{"compound": "2H-MoTe2", "space_group": "#194", "system": "Al_{Mo} defect, on 1 of 8 sublattice sites", "experimental value": "undoped MoTe2 (2H, P63/mmc): band gap = 1.0 eV", "method": "TPSSh", "remark": "doubtful", "calculated widest gap near the Fermi level [eV]": 0.346, "calculated gap between filled and empty levels [eV]": 0.000, "net spin moment of the cell [μB]": 0.500, "largest spin moment on one atom [μB]": 0.119}
{"compound": "Au4InSn2 (010)", "space_group": "#55", "system": "10.4 Å slab", "method": "GGA-PBEsol", "work function [eV]": 4.5}
{"compound": "Sc2RuNi", "space_group": "#225", "method": "PET-OMat-S (machine-learned potential)", "bulk modulus [GPa]": 123}
{"compound": "Fe2Pt2Ni5", "system": "thin (100)-oriented layer, film thickness ~12 Å, plane indexed on the ordered lattice, Co replacing the outermost Ni atoms", "method": "HISS", "density of states within about 0.2 eV of the Fermi level [states/eV per atom]": 0.293, "spin polarisation near the Fermi level [%]": -25.64, "largest spin moment on one atom [μB]": 3.309}
{"compound": "Rh4NiIn5 (110)", "space_group": "#123", "system": "6.6 Å slab", "method": "r²SCAN", "work function [eV]": 4.6}
{"compound": "Mo2RhCo5", "space_group": "Amm2", "system": "Nb substituting for Mo (site 1 of 2), 1 in 8", "method": "GGA-PBEsol", "lattice constant a [Å]": 4.090, "lattice constant b [Å]": 5.159, "lattice constant c [Å]": 8.837, "mean distance from the doped site to its 12 nearest neighbours [Å]": 2.580, "change in volume per atom [%]": 0.472}
{"compound": "Ba2Pd6AuB", "space_group": "#166", "system": "neutral V_{B} defect, 40-atom supercell, referenced to the pure elements", "method": "PET-OMat-S (machine-learned potential)", "formation energy [eV]": 1.6}
{"compound": "Y3GaSi3", "space_group": "#44", "method": "DFT-LDA", "density of states within about 0.4 eV of the Fermi level [states/eV per atom]": 0.464}
{"compound": "Rh3Pt", "space_group": "Pm-3m", "system": "Fe substituting for Rh, 1 in 24", "method": "r²SCAN", "lattice constant a [Å]": 3.834, "mean distance from the doped site to its 12 nearest neighbours [Å]": 2.694, "change in volume per atom [%]": -0.107}
{"compound": "Fe5Pt2Pd2Ni (110)", "space_group": "#99", "system": "5.6 Å slab", "method": "HSE", "remark": "doubtful: it includes the strain energy of another functional's geometry", "surface energy [J/m2]": 1.8}
{"compound": "SrNiSn2Ge", "space_group": "#107", "system": "neutral V_{Ge} defect, 25-atom supercell, referenced to the pure elements", "method": "BEEF-vdW", "remark": "doubtful: it includes the strain energy of another functional's geometry", "formation energy [eV]": 1.1}
{"compound": "MnAu9Ag2", "space_group": "#123", "system": "neutral O_{i} defect, 24-atom supercell, referenced to the pure elements", "method": "r²SCAN", "remark": "not the ground state", "formation energy [eV]": 1.4}
{"compound": "HfRhAl (100)", "space_group": "#62", "system": "12.6 Å slab", "method": "rev-vdW-DF2", "density of states within about 0.2 eV of the Fermi level [states/eV per atom]": 0.529}
{"compound": "La3Pt9AlB2", "space_group": "P-3m1", "system": "Lu substituting for La (6-fold site), 1 in 6", "method": "r²SCAN+SOC", "density of states within about 0.4 eV of the Fermi level [states/eV per atom]": 0.294}
{"compound": "δ′-Ti2N", "space_group": "#141", "system": "Ge_{Ti} defect, on 1 of 20 sublattice sites", "method": "HSE", "density of states within about 0.4 eV of the Fermi level [states/eV per atom]": 0.353}
{"compound": "In2GaN3", "space_group": "#157", "system": "neutral V_{N} defect (next to 1 Ga and 3 In), simulation box of 36 atoms", "method": "GGA-PBEsol", "remark": "doubtful", "extinction coefficient at 193 nm": 1.206}